DFT results

Within rev-vdW-DF2, γ′-Ni₃Al is found to have a net magnetization of 0.18 Bohr magnetons per atom. As measured, it has a saturation moment per atom of 0.0563 μB (magnetization measurement).
inverse spinel NiFe₂O₄ (No. 74) was studied in PET-OMat, Reuss's bound at 300 K, on a structure that the potential relaxed and DFT didn't, where its B0 equals 158 GPa. Experimentally, NiFe2O4 (Fd-3m) has a bulk modulus of 187.7 GPa (polycrystal, 298 K, adiabatic).
Eu₃S₄ (No. 220) was studied in AM05, where its net magnetization equals 2.71 Bohr magnetons per atom.
Yb₂Ni₁₂P₇ (No. 174) was studied in DFT (PBE), where its spin moment at the Ni site equals 0.00 μB.
Within r2SCAN0, SrBi₂O₆ (No. 162) is found to have a calculated smallest direct gap of 4.17 eV.
antifluorite K₂Te (at the r2SCAN+rVV10 geometry) was studied in CAM-B3LYP, where its calculated E_gap equals 5.49 eV.
Within PET-MAD (a learned potential that was trained on r2SCAN), at its own relaxed structure and not DFT's, KB3O5 (P21/c) is found to have a heat of formation of -2.60 eV atom⁻¹. When K2B6O10 (phase not stated) is measured, the formation enthalpy is -1107.4 kcal/mol (polycrystal, 298 K, solution calorimetry).
T′-phase Nd₂CuO₄ was studied in HSEsol (remark: 4f moments left out), where its spin moment at the Cu site equals 0.64 μB. In experiments on it, the ordered moment is 0.4 μB (single crystal, for Cu, 78 K, neutron diffraction).
Within HSEsol, K₂Mo₂O₇ (No. 2) is found to have an atomic volume of 15.7 Å³ per atom. Measurements on K2Mo2O7 (P-1) find a volume of 15.79 Å³/atom (diffraction).
Within diffusion Monte Carlo, zinc-blende ZnS (F-43m) (on the r2SCAN structure) is found to have a cohesion energy of 3.08 eV atom⁻¹. Measurements on ZnS (F-43m) find a cohesive energy of 609 kJ/mol (zinc blende).
spinel FeCr₂S₄ (No. 227) was studied in PBE0, where its heat of formation equals -1.04 eV atom⁻¹. In the lab, it shows a formation enthalpy of -488 kJ/mol (at 298 K, by galvanic cell measurements).
TiS₃ (No. 11) was studied in r2SCANh (remark: without LO-TO splitting), where its ω_max(Γ) equals 588 1/cm. When TiS3 (P21/m) is measured, the highest zone-centre phonon is 562 cm⁻¹ (298 K, Ag mode, Raman).
chalcopyrite CuInTe₂ was studied in HSEsol, where its heat of formation equals -0.40 eV atom⁻¹. When it is measured, the formation enthalpy is -107.1 kJ/mol.
C15 HfMo₂ (based on the r2SCAN crystal structure) was studied in RPA, where its cohesion energy equals 6.47 eV atom⁻¹.
rutile MnF₂ was studied in PBE+D3 (remark: D3 may have made this false), where its atomic volume equals 13.2 Å³ per atom. Measurements on it find a volume of 13.11 Å³/atom (diffraction).
Within vdW-DF3-opt2, B₄C (No. 8) is found to have a G_iso of 199 GPa, an isotropic Young's modulus of 468 GPa and a ν_iso of 0.177. In experiments on B4C (R-3m), the shear modulus is 188 GPa (ceramic, hot pressed), the Young's modulus is 445 GPa and the Poisson's ratio is 0.2 (ceramic, 296 K, hot pressed, porosity <5%).